DFT results

cubic lead(II) metasilicate (space group Pm-3m, cubic), ε<sub>biax</sub> = -1.6% in the (111) plane
functional: WC
electron effective mass m*: 0.30 m_0

Cs2TlBiBr6 (space group Fm-3m), -2.4% biaxial strain in the (001) plane
functional: r2SCAN+D3(BJ)
electron effective mass m*: 0.26 m_0

cubic ThNiSn (space group F-43m, cubic)
functional: r²SCAN
electron effective mass m*: 0.32 m_0

Sr3SnZr2O9 (space group Cmmm), at 12 GPa
functional: r²SCAN
electron effective mass m*: 0.83 m_0

Hf2GeSiO8 (space group I-4m2)
functional: PBEsol
electron effective mass m*: 0.55 m_0

monoclinic WMo<sub>2</sub>S<sub>6</sub> (space group Cm, monoclinic), (001) plane strained biaxially by +3%, remaining dimensions unchanged
functional: GFN1-xTB (tight binding)
remark: doubtful
electron effective mass m*: 0.70 m_0

YLuO3 (space group R-3c)
functional: vdW-DF2
electron effective mass m*: 0.51 m_0

tetragonal ordered Hf<sub>0.5</sub>Zr<sub>0.5</sub>GeO<sub>4</sub> (space group I-4, tetragonal)
functional: PBE
electron effective mass m*: 0.87 m_0

rhombohedral ordered Sn<sub>0.8</sub>Ge<sub>0.2</sub>Se<sub>0.2</sub>Te<sub>0.8</sub> (space group R3m, rhombohedral), cell parameters taken from Pb<sub>4</sub>GeSeTe<sub>4</sub>
functional: PW91
electron effective mass m*: 0.27 m_0

ScInN2 (space group P4/mmm), +0.5% uniaxial strain along [110]
functional: r²SCAN
electron effective mass m*: 0.13 m_0

monoclinic iron arsenide sulfide (space group P2<sub>1</sub>/c, monoclinic), (100) plane strained biaxially by -3%, remaining dimensions unchanged
functional: LDA
electron effective mass m*: 2.32 m_0

rhombohedral HfSiC<sub>2</sub> (space group R3m, rhombohedral)
functional: r²SCAN
remark: doubtful
electron effective mass m*: 0.64 m_0

Ba2YNbO6 (space group Fm-3m)
functional: PBE
remark: doubtful
electron effective mass m*: 0.68 m_0

rutile GeO2 (space group P42/mnm), +0.5% biaxial strain in the (001) plane
functional: PBEsol
electron effective mass m*: 0.23 m_0

monoclinic InGaO<sub>3</sub>, pressure: 10 GPa
functional: PBE
electron effective mass m*: 0.22 m_0

monoclinic bismuth antimonate (space group P2<sub>1</sub>/c, monoclinic), ε<sub>biax</sub> = -1.5% in the (001) plane
functional: PBEsol
electron effective mass m*: 0.48 m_0

orthorhombic AlB<sub>3</sub>N<sub>4</sub> (space group Imm2, orthorhombic), pressure: 1.5 GPa
functional: GFN1-xTB (tight binding)
remark: doubtful: it relaxed to a cell whose proportions differ from the given one's by over 8%
electron effective mass m*: 1.25 m_0

hexagonal MgZn<sub>2</sub>Te<sub>3</sub> (space group P6<sub>3</sub>mc, hexagonal)
functional: PBE+D3(BJ)
electron effective mass m*: 0.11 m_0

wurtzite ZnS (space group P63mc)
functional: mBJ
electron effective mass m*: 0.27 m_0
experiment: electron mass = 0.28 m_e (experimental value quoted from Madelung's 1992 compilation)

monoclinic ordered Ga<sub>0.5</sub>In<sub>0.5</sub>CuO<sub>2</sub> (space group C2/m, monoclinic)
functional: LDA
electron effective mass m*: 0.45 m_0

ordered GeSe<sub>0.5</sub>Te<sub>0.5</sub>, 2D slab
functional: LDA
remark: doubtful
electron effective mass m*: 0.40 m_0

monoclinic Ga<sub>2</sub>AlN<sub>3</sub> (space group C2/m, monoclinic)
functional: PBE
electron effective mass m*: 0.23 m_0

rhombohedral SrMgCl<sub>4</sub> (space group R-3m, rhombohedral)
functional: PBE
electron effective mass m*: 0.41 m_0

ZrSSe, 2D slab, +3% in-plane biaxial strain
functional: optB88-vdW
electron effective mass m*: 0.55 m_0

tetragonal hafnium germanate (space group P-4m2, tetragonal), pressure: 16 GPa
functional: PBE
electron effective mass m*: 0.27 m_0

WSnO4 (space group Pnna), +2.4% biaxial strain in the (010) plane, other dimensions held
functional: r²SCAN
electron effective mass m*: 1.98 m_0

rhombohedral ordered Na<sub>0.5</sub>Li<sub>0.5</sub>NbO<sub>3</sub> (space group R3, rhombohedral)
functional: LDA
electron effective mass m*: 1.41 m_0

monoclinic ordered Hf<sub>0.5</sub>Ti<sub>0.5</sub>O<sub>2</sub> (space group C2/m, monoclinic)
functional: r²SCAN
electron effective mass m*: 0.90 m_0

CdPO3 (space group R3), +1.2% uniaxial strain along [0001]
functional: PBE
electron effective mass m*: 1.54 m_0

rhombohedral ordered Mg<sub>0.5</sub>Hg<sub>0.5</sub>S (space group R3m, rhombohedral)
functional: LDA
electron effective mass m*: 0.10 m_0

tetragonal ordered Zr<sub>0.25</sub>Hf<sub>0.75</sub>O<sub>2</sub> (space group I-42d, tetragonal)
functional: PBE
electron effective mass m*: 0.64 m_0

monoclinic PbGeSiO<sub>6</sub> (space group P2, monoclinic), cell parameters taken from SnGeSiO<sub>6</sub>
functional: optB88-vdW
electron effective mass m*: 0.66 m_0